Simulation summary

Q: What does DFT-LDA give for Mg6ZnS7 in I-4m2?
A: The density is 2.409 g/cm³, the mean distance to the nearest neighbour is 2.400 Å, the lattice constant a is 3.921 Å, the lattice constant c is 39.06 Å and the mean distance from the Mg site to its 4 nearest neighbours is 2.420 Å.

Q: What does DFT (PBEsol) give for perovskite KMgF$_{3}$?
A: The density is 3.160 g/cm³, the mean distance to the nearest neighbour is 2.157 Å, the lattice constant a is 3.985 Å and the mean distance from the Mg site to its 6 nearest neighbours is 1.992 Å.
In the lab, it shows a density of 3.2 g/cm³ and a = 4.01 Å (E2_1 (perovskite type)).

Q: What does DFT (PBE) give for monoclinic Na$_{8}$GaNbO$_{8}$ in C2/m?
A: The density is 2.797 g/cm³, the mean distance to the nearest neighbour is 2.089 Å, the lattice constant a is 11.64 Å, the lattice constant b is 4.169 Å, the lattice constant c is 11.62 Å and the β of the conventional cell is 90.55 °.

Task: estimate the DFT (PBEsol) result for trigonal In$_{3}$AlSb$_{4}$ in P3m1.
Answer: density 5.359 g/cm³, mean distance to the nearest neighbour 2.762 Å, lattice constant a 4.534 Å, lattice constant c 14.94 Å and mean distance from the Sb site to its first shell of neighbours 2.782 Å

Q: What does rVV10 give for trigonal GeNb$_{3}$C$_{3}$Sn in P3m1?
A: The density is 5.917 g/cm³, the mean distance to the nearest neighbour is 2.203 Å, the lattice constant a is 3.389 Å, the lattice constant c is 14.28 Å and the mean distance from the Nb site to its first shell of neighbours is 2.090 Å.

Q: What does r2SCAN meta-GGA give for rhombohedral Sc$_{4}$IrCuZn$_{2}$ in R$\bar{3}$m?
A: The density is 6.710 g/cm³, the mean distance to the nearest neighbour is 2.816 Å, the lattice constant a is 4.628 Å, the lattice constant c is 22.67 Å and the mean distance from the Sc site to its first shell of neighbours is 2.949 Å.

Task: estimate the r2SCAN meta-GGA result for cubic Ca$_{3}$Ag$_{8}$ in Im$\bar{3}$m.
Answer: density 6.698 g/cm³, mean distance to the nearest neighbour 2.877 Å, lattice constant a 9.916 Å and mean distance from the Ag site to its first shell of neighbours 3.003 Å

Task: estimate the DFT (PBEsol) result for B2 ZrRu.
Answer: density 9.464 g/cm³, mean distance to the nearest neighbour 2.798 Å, lattice constant a 3.231 Å and mean distance from the Zr site to its 8 nearest neighbours 2.798 Å
Experimentally, it has a = 3.25 Å (CsCl type).

Q: What does DFT (PBEsol) give for hexagonal ZrCo$_{6}$Ge$_{6}$ in P6/mmm?
A: The density is 8.777 g/cm³, the mean distance to the nearest neighbour is 2.431 Å, the lattice constant a is 4.997 Å, the lattice constant c is 7.704 Å and the mean distance from the Zr site to its 20 nearest neighbours is 3.019 Å.
As measured, ZrCo6Ge6 (P6/mmm) has a density of 8.45 g/cm³ and a = 5.061, c = 7.808 Å (single crystal, X-ray diffraction).

Task: estimate the DFT (PBE) result for B33 CuZr.
Answer: density 7.276 g/cm³, mean distance to the nearest neighbour 2.657 Å, lattice constant a 3.239 Å, lattice constant b 10.53 Å, lattice constant c 4.141 Å and shortest distance from Cu to another atom 2.544 Å
In the lab, CuZr (amorphous) shows a density of 7.3 g/cm³ (metallic glass).

Task: estimate the DFT (PBEsol) result for tetragonal BaCuSF in P4/nmm.
Answer: density 5.735 g/cm³, mean distance to the nearest neighbour 2.490 Å, lattice constant a 4.037 Å, lattice constant c 8.952 Å and mean distance from the S site to its 4 nearest neighbours 2.396 Å
In experiments on it, a = 4.123, c = 9.033 Å.

Q: What does DFT (PBEsol) give for orthorhombic CoPdB in Ima2?
A: The density is 9.745 g/cm³, the mean distance to the nearest neighbour is 2.109 Å, the lattice constant a is 4.444 Å, the lattice constant b is 5.248 Å, the lattice constant c is 5.149 Å and the mean distance from the Pd site to its 15 nearest neighbours is 2.590 Å.

Task: estimate the DFT (PBEsol) result for NaInW2O8 in P2.
Answer: density 7.193 g/cm³, mean distance to the nearest neighbour 1.906 Å, lattice constant a 4.951 Å, lattice constant b 5.844 Å, lattice constant c 5.056 Å and β of the conventional cell 91.20 °
Experiment gives NaInW2O8 (P2/c) a density of 7.14 g/cm³ (X-ray density, X-ray diffraction).

Q: What does rev-vdW-DF2 give for 2H graphite (C)?
A: The density is 2.291 g/cm³, the mean distance to the nearest neighbour is 1.424 Å, the lattice constant a is 2.466 Å, the lattice constant c is 6.616 Å and the shortest distance from C to another atom is 1.424 Å.
Experiment gives C (P63/mmc) a density of 3.51 g/cm³ (lonsdaleite (hexagonal diamond), calculated density) and a = 2.456, c = 6.706 Å (graphite).

Q: What does DFT (PBEsol) give for monoclinic Cd$_{6}$Sn$_{2}$Se$_{7}$Te in Pm?
A: The density is 6.917 g/cm³, the mean distance to the nearest neighbour is 2.825 Å, the lattice constant a is 9.921 Å, the lattice constant b is 4.099 Å, the lattice constant c is 9.970 Å and the β of the conventional cell is 109.5 °.

Task: estimate the DFT (PBE) result for cubic HfZrW$_{4}$ in F$\bar{4}$3m (+4.5% biaxial strain in the (001) plane).
Answer: density 14.37 g/cm³, mean distance to the nearest neighbour 2.826 Å, shortest distance from W to its first shell of neighbours 2.701 Å, longest distance from W to its first shell of neighbours 2.824 Å and strain normal to the (001) plane -4.518 %

Q: What does DFT (PBE) give for tetragonal Re$_{3}$MoO$_{12}$ in P4/mmm?
A: The density is 6.485 g/cm³, the mean distance to the nearest neighbour is 1.881 Å, the lattice constant a is 5.352 Å, the lattice constant c is 7.568 Å and the mean distance from the Re site to its 5 nearest neighbours is 1.883 Å.

Q: What does DFT (PBE) give for orthorhombic LaVO$_{3}$ in Pnma (spins alternating (001) planes)?
A: The density is 6.501 g/cm³ and the mean distance to the nearest neighbour is 2.087 Å.

Q: What does DFT (PBE) give for trigonal ScInN$_{2}$ in P3m1?
A: The density is 5.097 g/cm³, the mean distance to the nearest neighbour is 2.132 Å, the lattice constant a is 3.565 Å, the lattice constant c is 5.558 Å and the mean distance from the In site to its 4 nearest neighbours is 2.183 Å.

Task: estimate the DFT (PBE) result for rhombohedral CoZnO$_{2}$ in R$\bar{3}$m (started as R-3m) (remark: not the ground state).
Answer: density 6.584 g/cm³, mean distance to the nearest neighbour 2.145 Å, lattice constant a 2.989 Å, lattice constant c 15.29 Å and shortest distance from Co to another atom 2.145 Å

Q: What does PBE+D3(BJ) give for VReS2Te2 in P-6m2?
A: The density is 7.523 g/cm³, the mean distance to the nearest neighbour is 2.532 Å, the lattice constant a is 3.361 Å, the lattice constant c is 12.56 Å and the mean distance from the V site to its 6 nearest neighbours is 2.656 Å.

Task: estimate the DFT (PBE) result for tetragonal Ag$_{6}$ZnMg in P4/mmm.
Answer: density 8.739 g/cm³, mean distance to the nearest neighbour 2.890 Å, lattice constant a 4.154 Å, lattice constant c 8.116 Å and mean distance from the Mg site to its 12 nearest neighbours 2.933 Å

Q: What does DFT (PBEsol) give for cubic SrZrO3 in Pm-3m?
A: The density is 5.347 g/cm³, the mean distance to the nearest neighbour is 2.236 Å, the lattice constant a is 4.130 Å and the mean distance from the Zr site to its 6 nearest neighbours is 2.065 Å.
In experiments on it, the density is 5.48 g/cm³ (cubic, theoretical (X-ray) density) and a = 4.154 Å (cubic perovskite).

Q: What does DFT (PBEsol) give for hexagonal CdO in P6$_{3}$/mmc?
A: The density is 8.053 g/cm³, the mean distance to the nearest neighbour is 2.369 Å, the lattice constant a is 3.265 Å, the lattice constant c is 5.738 Å and the mean distance from the O site to its 6 nearest neighbours is 2.369 Å.
As measured, CdO (Fm-3m) has a density of 8.15 g/cm³ (293 K, crystalline).